First-principles data

NiSi2AsP2 (space group Imm2) by PBEsol, Reuss's bound at 300 K -> Reuss-averaged bulk modulus at 300 K (PBEsol) 102.1 GPa
spinel CuTi2S4 (space group Fd-3m) by PBEsol, Reuss's bound at 300 K -> Reuss-averaged bulk modulus at 300 K (PBEsol) 102.8 GPa
AsMoP (space group Cmc2$_1$) by PBEsol, Reuss's bound at 300 K -> Reuss-averaged bulk modulus at 300 K (PBEsol) 170 GPa
PaAs2 (space group P4/nmm) by PBEsol, Reuss's bound at 300 K -> Reuss-averaged bulk modulus at 300 K (PBEsol) 114 GPa
Al$_2$MgS$_4$ (space group I$\bar{4}$2m) by PBEsol, Reuss's bound at 300 K -> Reuss-averaged bulk modulus at 300 K (PBEsol) 41 GPa
PmDyHg2 (space group Fm-3m) by PBEsol, Reuss's bound at 300 K -> Reuss-averaged bulk modulus at 300 K (PBEsol) 67 GPa
inverse perovskite InNTb$_3$ by PBEsol, Reuss's bound at 300 K -> Reuss-averaged bulk modulus at 300 K (PBEsol) 91.8 GPa
Sc3P2 (space group Pnma) by PBEsol, Reuss's bound at 300 K -> Reuss-averaged bulk modulus at 300 K (PBEsol) 98.4 GPa
OOsPTb (space group P4/nmm) by PBEsol, Reuss's bound at 300 K -> Reuss-averaged bulk modulus at 300 K (PBEsol) 119 GPa
PRhY (space group P6$_3$/mmc) by PBEsol, Reuss's bound at 300 K -> Reuss-averaged bulk modulus at 300 K (PBEsol) 123 GPa
CdIn (space group P4/mmm) by PBEsol, Reuss's bound at 300 K -> Reuss-averaged bulk modulus at 300 K (PBEsol) 40 GPa
elpasolite Cs$_2$F$_6$KV by PBEsol, Reuss's bound at 300 K -> Reuss-averaged bulk modulus at 300 K (PBEsol) 32 GPa
PSc$_3$ (space group Pnma) by PBEsol, Reuss's bound at 300 K -> Reuss-averaged bulk modulus at 300 K (PBEsol) 74.7 GPa
Mo$_3$Sb$_7$ (space group Im$\bar{3}$m) by PBEsol, Reuss's bound at 300 K -> Reuss-averaged bulk modulus at 300 K (PBEsol) 117.4 GPa; vs expt.: bulk modulus = 112 GPa (cubic, single crystal, 300 K, inelastic x-ray scattering group velocities)
HfSiO4 (space group I41/amd) by PBEsol, Reuss's bound at 300 K -> Reuss-averaged bulk modulus at 300 K (PBEsol) 220 GPa
PaTc$_2$Ti (space group Fm$\bar{3}$m) by PBEsol, Reuss's bound at 300 K -> Reuss-averaged bulk modulus at 300 K (PBEsol) 183 GPa
NaTmTl4Pb2 (space group I4/mmm) by PBEsol, Reuss's bound at 300 K -> Reuss-averaged bulk modulus at 300 K (PBEsol) 40 GPa
AlB$_4$Fe$_4$ (space group Immm) by PBEsol, Reuss's bound at 300 K -> Reuss-averaged bulk modulus at 300 K (PBEsol) 236.8 GPa
BNNb$_2$ (space group Cmcm) by PBEsol, Reuss's bound at 300 K -> Reuss-averaged bulk modulus at 300 K (PBEsol) 294 GPa
As$_7$Cu$_3$Ge$_4$ (space group C2) by PBEsol, Reuss's bound at 300 K -> Reuss-averaged bulk modulus at 300 K (PBEsol) 72.6 GPa
BCTi$_2$ (space group R$\bar{3}$m) by PBEsol, Reuss's bound at 300 K -> Reuss-averaged bulk modulus at 300 K (PBEsol) 181 GPa
SrRu4Sb12 (space group Im-3) by PBEsol, Reuss's bound at 300 K -> Reuss-averaged bulk modulus at 300 K (PBEsol) 98.6 GPa
AuScY (space group Pnma) by PBEsol, Reuss's bound at 300 K -> Reuss-averaged bulk modulus at 300 K (PBEsol) 78.7 GPa
GaNb$_4$ScSi$_3$ (space group P$\bar{1}$) by PBEsol, Reuss's bound at 300 K -> Reuss-averaged bulk modulus at 300 K (PBEsol) 166 GPa